DFT results

According to r2SCANh, Mn<sub>2</sub>TcO<sub>6</sub> [P-31m, no. 162] has a calculated smallest valence-to-conduction band separation at the same k-point of 2.12 eV, a crystal density of 5.87 g/cc and an energy above the convex hull of competing phases of 4 meV per atom.
At the HSE06 level, SnGeS<sub>3</sub> [P2<sub>1</sub>/c, no. 14] shows a calculated smallest valence-to-conduction band separation at the same k-point of 2.31 eV and a calculated E<sub>gap</sub> with SO coupling of 2.03 eV. As measured, it has a band gap of 2.23 eV.
According to HSE06, SrCoN [Cmcm] has a calculated smallest valence-to-conduction band separation at the same k-point of 0.94 eV.
According to optB86b-vdW, Be2I6Pd [C2/m] has a calculated smallest valence-to-conduction band separation at the same k-point of 1.28 eV.
At the r2SCANh level, 2H alpha-In<sub>2</sub>Se<sub>3</sub> [P6<sub>3</sub>mc, no. 186] shows a calculated smallest valence-to-conduction band separation at the same k-point of 1.60 eV, a calculated E<sub>gap</sub> with SO coupling of 1.46 eV, a crystal density of 5.50 g/cc and an energy above the convex hull of competing phases of 6 meV per atom. In the lab, In2Se3 (hexagonal) shows a density of 5.8 g/cm³ (298 K). In the lab, In2Se3 (phase not stated) shows a smallest direct gap of 1.42 eV (direct). In the lab, In2Se3 (α) shows a band gap of 1.2 eV.
According to HSE06, CaYMnZrO<sub>6</sub> [Cc, no. 9] has a calculated smallest valence-to-conduction band separation at the same k-point of 2.52 eV.
According to HSE06, Be<sub>4</sub>SiN<sub>4</sub> [P6<sub>3</sub>mc, no. 186] has a calculated smallest valence-to-conduction band separation at the same k-point of 4.84 eV.
According to r2SCAN+U, NiCr<sub>2</sub>ZrO<sub>6</sub> [R-3, no. 148] has a calculated smallest valence-to-conduction band separation at the same k-point of 2.76 eV.
At the HSE06 level, Li<sub>3</sub>Cd<sub>8</sub>VS<sub>12</sub> [P-4, no. 81] shows a calculated smallest valence-to-conduction band separation at the same k-point of 1.39 eV.
At the r2SCAN level, BiFeO3 [Cc] shows a calculated smallest valence-to-conduction band separation at the same k-point of 1.39 eV.
According to r2SCAN, TbTiTaN4 [Pnma] (remark: 4f levels left out) has a calculated smallest valence-to-conduction band separation at the same k-point of 0.88 eV.
At the HSEsol level, Ag<sub>3</sub>VO<sub>4</sub> [P2<sub>1</sub>2<sub>1</sub>2<sub>1</sub>, no. 19] shows a calculated smallest valence-to-conduction band separation at the same k-point of 2.12 eV, a crystal density of 6.35 g/cc and an energy above the convex hull of competing phases of 56 meV per atom.
At the r2SCAN+rVV10 level, NiAs<sub>2</sub>S<sub>4</sub> [C2/m, no. 12] shows a calculated smallest valence-to-conduction band separation at the same k-point of 1.14 eV.
At the HSE06 level, CsSmSe2 [R-3m] (remark: 4f levels left out) shows a calculated smallest valence-to-conduction band separation at the same k-point of 3.21 eV and a calculated E<sub>gap</sub> with SO coupling of 2.39 eV.
At the HSE06 level, Fr2HgO2 [R-3m] shows a calculated smallest valence-to-conduction band separation at the same k-point of 3.35 eV and a calculated E<sub>gap</sub> with SO coupling of 3.11 eV.
At the HSE06 level, Cs<sub>2</sub>BaI<sub>4</sub> [C2, no. 5] shows a calculated smallest valence-to-conduction band separation at the same k-point of 4.66 eV.